First-principles data

Task: estimate the HSEsol result for tellurium incorporated on the phosphorus sublattice (TeP) (site 2 of 3) in Al₄P₃As (R3m) (1 in every 12 substituted).
Answer: calculated gap between the highest occupied and lowest unoccupied levels 0.000 eV

Q: What does PET-OMat-S (machine-learned potential) give for AlGa5PAs2Sb3 (Pm)?
A: The formation enthalpy is -0.23 eV/atom.

Task: estimate the PBE+D3(BJ) result for the (100) facet of In₅P₃As₂ (I-4m2) (8.4 Å thick film) (remark: doubtful: it includes the strain energy of another functional's geometry).
Answer: surface energy σ 0.74 J m-2

Task: estimate the rev-vdW-DF2 result for Hf₈N₅ (P-4m2).
Answer: near-Fermi-level density of states (DOS, window half-width ≈ 0.4 eV) 0.455 states/eV per atom

Q: What does PBEsol give for the (010) facet of Al₅PAs₄ (Cm) (6.0 Å thick film)?
A: The surface energy σ is 0.89 J m-2.

Q: What does PBE give for a neutral vacancy on the zirconium sublattice (VZr) (8-fold site) in Zr₄Al₃ (Cmmm) (28-site supercell)?
A: The average outward displacement of the defect's nearest neighbors is -0.079 Å and the largest displacement of a host atom is 0.435 Å.

Q: What does PBE give for the (11-20) facet of Mg₂BeCd₂Te₅ (R3m) (4.5 Å thick film)?
A: The calculated Eg^dir is 2.465 eV.

Task: estimate the PBEsol result for ZrSiC₂ (R3m).
Answer: me* 0.48 m0

Q: What does PBEsol give for the (001) surface of PdSi (Pmmn) (10.0 Å film)?
A: The surface energy σ is 1.23 J m-2.

Task: estimate the PET-OMAD-S+D3(BJ) (machine-learned potential) result for InGaSeTe (R3m).
Answer: wavenumber of the lowest-lying optical phonon at the Brillouin zone centre (negative if imaginary) 42.44 cm⁻¹

Task: estimate the r2SCAN result for GaAl2As3 (Cm).
Answer: lattice parameter a 13.31 Å, lattice constant b 4.011 Å and unit cell dimension c 11.34 Å

Q: What does MEAM (force field) give for the (111) facet of Cu3Au-type TiPt₃ (13.5 Å thick film)?
A: The surface energy σ is 2.22 J m-2.

Q: What does PET-MAD-S 1.6 (machine-learned potential) give for Cd₃Hg₂Te₅ (I-4m2)?
A: The V/N is 35.3 A^3/atom.

Q: What does PBEsol give for a two-dimensional structure of Nb₂SSe₃ (remark: doubtful)?
A: The near-Fermi-level density of states (DOS, window half-width ≈ 0.4 eV) is 0.669 states/eV per atom.

Q: What does PBE+D3(BJ) give for phosphorus incorporated on the sulfur sublattice (PS) (site 2 of 2) in SnSSe (P3m1) (1 in every 8 substituted)?
A: The calculated width of the largest electronic gap close to EF is 0.214 eV and the calculated gap between the highest occupied and lowest unoccupied levels is 0.000 eV.
In the lab, SnSSe (alloy, P-3m1) shows a band gap of 1.59 eV (nanostructure, diffuse reflectance).

Task: estimate the PBE result for the (010) facet of Zr₂Ti₂VN₅ (Immm) (8.8 Å thick film) (remark: not the ground state).
Answer: E_vac − EF 2.69 eV

Q: What does LDA give for the (110) facet of WCoCuAl (P4mm) (7.9 Å thick film) (remark: doubtful)?
A: The E_vac − EF is 4.78 eV.

Q: What does PBE give for the (010) facet of Pt₂SSe₂Te (Cm) (3.8 Å thick film)?
A: The IP is 4.85 eV.

Q: What does PBE+D3 give for AuInTe₂ (R3m) (remark: doubtful: it includes the strain energy of another functional's geometry)?
A: The formation enthalpy is -0.17 eV/atom.

Q: What does LDA give for Cu2WS2Se2 (Fmm2)?
A: The calculated energy gap is 1.10 eV.

Task: estimate the PBEsol result for Ge₂SiN₄ (R3m).
Answer: lattice parameter a 5.710 Å and unit cell dimension c 13.97 Å

Q: What does MACE-MPA-0 (machine-learned potential) give for the (001) facet of β-Ga₂O₃ (11.2 Å thick film)?
A: The surface energy σ is 0.92 J m-2.

Task: estimate the PBEsol result for Ti₂HfCN₂ (Imm2).
Answer: V/N 10.3 A^3/atom

Q: What does PBE give for the (110) facet of zircon-type ZrSiO₄ (7.0 Å thick film)?
A: The calculated energy gap is 4.24 eV.
Experimentally, bulk ZrSiO4 (body-centred tetragonal, I41/amd) has a band gap of 6.5 eV (approximate experimental value).

Task: estimate the PBEsol result for the (11-20) facet of Au₂In₃Sn (R3m) (9.3 Å thick film).
Answer: surface energy σ 0.65 J m-2

Task: estimate the SevenNet-l3i5 (machine-learned potential) result for a neutral titanium-on-chromium antisite (TiCr) in TiCrC₂ (R-3m) (28-atom host supercell, chemical potentials taken from the elemental phases).
Answer: defect formation enthalpy ΔHf -1.70 eV

Q: What does PBEsol give for the (11-20) surface of Mg4S3Te (P3m1) (8.3 Å film)?
A: The EA is 3.26 eV.

Q: What does EAM (force field) give for the (001) facet of Pd (Fm-3m) (9.7 Å thick film)?
A: The surface energy σ is 1.36 J m-2.
In the lab, Pd (fcc, Fm-3m) shows a mean surface energy of 2.1 J/m².

Q: What does r2SCAN give for the (100) facet of FeCoNi (C2/m) (17.8 Å thick film) (remark: doubtful)?
A: The E_vac − EF is 4.96 eV.

Q: What does rev-vdW-DF2 give for bromine incorporated on the tellurium sublattice (BrTe) (site 5 of 7) in GeBi₂Sb₂Te₇ (P3m1) (1 in every 21 substituted)?
A: The calculated gap between the highest occupied and lowest unoccupied levels is 0.000 eV.

Task: estimate the PBE result for carbon incorporated on the nitrogen sublattice (CN) (next to 3 Al and 1 Ga) in Ga₅AlN₃P₃ (P3m1) (1 in every 9 substituted).
Answer: lattice parameter a 3.522 Å, unit cell dimension c 17.66 Å, average distance from the impurity site to the 4 nearest atoms 2.065 Å and change in average atomic volume -0.208 %

Q: What does PBE give for PtZnSn₂ (P-3m1)?
A: The elastic stiffness c13 is 44.47 GPa, the elastic stiffness c33 is 151.1 GPa, the elastic stiffness c44 is 28.39 GPa, the Poisson's ratio (Voigt–Reuss–Hill average) is 0.366, the longitudinal wave velocity of the polycrystalline aggregate is 3.243 km s⁻¹ and the polycrystalline transverse sound velocity is 1.492 km s⁻¹.